Simulation summary

Within HSE06 hybrid DFT, cubic perovskite CsCdBr3 (Pm-3m) is found to have a calculated least direct gap of 2.42 eV. Experimentally, CsCdBr3 (P63/mmc) has an optical gap of 4.1 eV (experimental value quoted from earlier work).